[GGA-PBEsol] Zr3IrPdIn3 (space group P-6): volume = 19.9 A^3/atom
[r²SCAN] hexagonal CsVCl3 (space group P63/mmc): volume = 28.2 A^3/atom [expt.: volume = 27.28 Å³/atom (diffraction)]
[GGA-PBEsol] orthorhombic Y3GaO6 (space group Cmc2_1, No. 36): volume = 13.0 A^3/atom
[GGA-PBEsol] B-Ta2O5 (space group C2/c), +2.25% uniaxial strain along [100]: volume = 12.1 A^3/atom [expt.: unstrained Ta2O5 (Pmmm): volume = 12.73 Å³/atom (diffraction)]
[PET-OMat-S (machine-learned potential)] orthorhombic WNb (space group Cmm2, No. 35): volume = 17.1 A^3/atom
[r²SCAN] tetragonal MgPd2Ag (space group P4/mmm, No. 123): volume = 15.8 A^3/atom
[MACE-MPA-0 (machine-learned potential)] NaHgSe (space group C2/m), +1% uniaxial strain along [001]: volume = 32.3 A^3/atom
[MEAM (force field)] cubic Mn3Ni (space group Pm-3n, No. 223): volume = 12.3 A^3/atom
[SevenNet-0 (machine-learned potential)] monoclinic Tl2Cu2HfSe4 (space group C2/m, No. 12): volume = 24.0 A^3/atom
[r²SCAN] tetragonal LaGa6Al (space group P4/mmm, No. 123), uniaxially strained by +1% along [110]: volume = 19.9 A^3/atom
[rVV10] monoclinic AgSbS16F6 (space group C2/c, No. 15), pressure: 1.5 GPa: volume = 20.0 A^3/atom [expt.: AgSbS16F6 (C2/c) at ambient pressure: volume = 21.92 Å³/atom (diffraction)]
[GGA-PBEsol] GaAl3BP5 (space group R3m), -0.5% biaxial strain in the (10-10) plane: volume = 18.5 A^3/atom
[r²SCAN] rhombohedral BeCd3S2Se2 (space group R3m, No. 160): volume = 24.3 A^3/atom
[MACE-MPA-0 (machine-learned potential)] Rh3Li2 (space group R-3m): volume = 14.6 A^3/atom
[DFT-LDA] GaAl5As6 (space group Pmm2), +1.2% biaxial strain in the (001) plane: volume = 22.6 A^3/atom
[MACE-MPA-0 (machine-learned potential)] Ni7Zn (space group Fm-3m): volume = 11.1 A^3/atom
[r²SCAN] orthorhombic PdAgCuSe4 (space group Imma, No. 74): volume = 21.6 A^3/atom
[r²SCAN] monoclinic Rb3RhClF5 (space group Cm, No. 8): volume = 23.6 A^3/atom
[r2SCAN+rVV10] triclinic C12H14MnN4O14 (space group P-1, No. 2), pressure: 1 GPa: volume = 8.8 A^3/atom [expt.: C12H14MnN4O14 (P-1) at ambient pressure: volume = 9.99 Å³/atom (297 K, diffraction)]
[r2SCAN+D3(BJ)] C10H4Cl5NO2S (space group P-1), -3% uniaxial strain along [001]: volume = 15.0 A^3/atom [expt.: unstrained C10H4Cl5NO2S (P-1): volume = 15.86 Å³/atom (294 K, diffraction)]
[PET-OMat-S (machine-learned potential)] La2Pd4Pt2In (space group C2/m): volume = 20.4 A^3/atom
[GGA-PBEsol] rhombohedral Co2Al5 (space group R-3m, No. 166), spin-paired calculation: volume = 13.7 A^3/atom [expt.: Co2Al5 (P63/mmc): volume = 13.67 Å³/atom (diffraction)]
[r²SCAN] CsK2MnSe4 (space group I-42m): volume = 36.9 A^3/atom
[r²SCAN] CdSiP2 chalcopyrite, uniaxially strained by -2.4% along [110]: volume = 21.0 A^3/atom
[GGA-PBEsol] rhombohedral In2B5P3As4 (space group R3m, No. 160), pressure: 3 GPa: volume = 15.3 A^3/atom
[GGA-PBEsol] ZrMoCN (space group R3m), at 12 GPa: volume = 10.7 A^3/atom
[CHGNet 0.3.0 (machine-learned potential)] Pt3AuSn8 (space group R-3): volume = 24.0 A^3/atom
[MACE-MPA-0 (machine-learned potential)] hexagonal Ni2Ge (space group P-62m, No. 189) (remark: doubtful: it relaxed to a cell whose proportions differ from the given one's by over 8%): volume = 11.9 A^3/atom
[SOGGA] cubic Ti6ZnGa (space group Pm-3, No. 200), under biaxial strain of +4.5% in the (001) plane: volume = 16.5 A^3/atom
[r²SCAN] orthorhombic Li8SnSiO8 (space group Amm2, No. 38): volume = 9.7 A^3/atom
[PBE+U] monoclinic Sr3Fe2Ge4O14 (space group C2, No. 5): volume = 13.8 A^3/atom
[GGA-PBEsol] orthorhombic NbV2P (space group Cmcm, No. 63), under biaxial strain of -2% in the (001) plane: volume = 13.4 A^3/atom